| compound | space group | system | expt. | theory | remark | valence band maximum below the vacuum level [eV] |
|---|---|---|---|---|---|---|
| Te$_{2}$As$_{2}$Se | - | ultrathin sheet | - | DFT-HSE06 | - | 5.19 |
| orthorhombic Mg$_{2}$CdS$_{2}$Se(100) surface | Cmc2$_{1}$, no. 36 | 6.2 Å film | - | DFT-PBEsol | - | 6.08 |
| rhombohedral MgCu$_{2}$Se$_{2}$(11-20) surface | R-3m, no. 166 | 11.7 Å film | - | DFT-r2SCAN | - | 4.97 |
| Al2BAs3 | Imm2 | (010) surface, 17.1 Å film | - | DFT-HSE06 | - | 5.05 |
| Al3B5N5P3 | Cm | sheet, 1 layer | - | DFT (LDA) | doubtful | 5.04 |
| monoclinic N$_{2}$SI$_{2}$ | P2$_{1}$/c, no. 14 | ultrathin sheet, 2 layers | - | r²SCAN+D3(BJ) | - | 5.73 |
| tetragonal YCuOSe(100) surface | P4/nmm, no. 129 | 9.6 Å film | - | DFT (LDA) | - | 3.93 |
| HgPF6Br | P1 | sheet, 2 layers | - | rVV10 | doubtful | 9.89 |
| tetragonal YScIn$_{2}$N$_{4}$(100) surface | I-4m2, no. 119 | 11.8 Å film | - | DFT-PBEsol | - | 4.02 |
| monoclinic AgBi$_{2}$S$_{3}$Cl(010) surface | P2$_{1}$/m, no. 11 | 6.0 Å film | - | HSE06@PBE | - | 6.09 |
| FrYO2 | P63/mmc | (11-20) surface, 7.1 Å film | - | r²SCAN+D3(BJ) | - | 3.12 |
| cubic NaCaP(110) surface | F-43m, no. 216 | 19.0 Å film | - | DFT (LDA) | - | 4.06 |
| monoclinic RbCuTe$_{3}$(001) surface | C2/c, no. 15 | 7.7 Å film | - | r²SCAN+SOC | - | 4.79 |
| Ba2SeTe | R-3m | (11-20) surface, 4.8 Å film | - | DFT-PBEsol | - | 4.33 |
| orthorhombic ordered MgS$_{0.5}$Se$_{0.5}$(100) surface | Pmmn, no. 59 | 5.6 Å film | - | DFT (LDA) | - | 4.84 |
| GaAl3As3Sb | P3m1 | (11-20) surface, 6.1 Å film | - | MS-PBEl | - | 5.27 |
| orthorhombic In$_{4}$GaP$_{4}$As(100) surface | Imm2, no. 44 | 8.2 Å film | - | DFT (LDA) | - | 5.21 |
| AuBiO$_{2}$ | - | slab model of the (001) surface, about 12 Å thick (on the ordered crystal's own axes) | - | HISS | - | 5.52 |
| monoclinic strontium pyroniobate(110) surface | C2/m, no. 12 | 11.2 Å film | - | rMS-RPBEl | - | 5.94 |
| trigonal CaMg$_{5}$P$_{4}$(11-20) surface | P-3m1, no. 164 | 4.2 Å film | - | DFT (LDA) | - | 4.69 |
| orthorhombic YMoN$_{3}$(100) surface | Ama2, no. 40 | 7.4 Å film | - | DFT-HSE06 | - | 5.06 |
| K2NaNbSe4 | I-42m | (100) surface, 12.0 Å film | - | TASK | - | 5.91 |
| PtTe | P42/mmc | (101) surface, 13.6 Å film | - | DFT-HSE06 | - | 5.19 |
| tetragonal tin monosulfide(100) surface | I4/m, no. 87 | 16.6 Å film | SnS (orthorhombic (GeS-type, Pnma)): ionisation energy = 4.87 eV ((100) face, XPS secondary cut-off) | r²SCAN+rVV10 | - | 5.37 |
| monoclinic Li$_{2}$NbO$_{3}$(010) surface | C2/m, no. 12 | 8.8 Å film | - | HSE12+SOC | - | 4.97 |
| monoclinic Pb$_{2}$CdSeTe$_{2}$(110) surface | C2/m, no. 12 | 4.2 Å film | - | DFT-HSE06 | - | 5.17 |
| Cs2SrZn2S4 | C2/m | (010) surface, 8.1 Å film | - | DFT-HSE06 | - | 4.79 |
| CaAgBi | P63mc | (10-10) surface, 4.2 Å film | - | BEEF-vdW | - | 4.29 |
| monoclinic Ga$_{6}$PAs$_{5}$(100) surface | C2, no. 5 | 11.9 Å film | - | HSE12 | - | 5.55 |
| SbAsO$_{3}$ | - | ultrathin sheet | - | DFT-HSE06 | - | 6.68 |
| rhombohedral Nb$_{2}$W$_{2}$O$_{11}$ | R-3m, no. 166 | ultrathin sheet, 2 layers | - | DFT (LDA) | - | 9.22 |
| Mg2Cd3Te5 | Imm2 | (100) surface, 6.9 Å film | - | TM | - | 5.51 |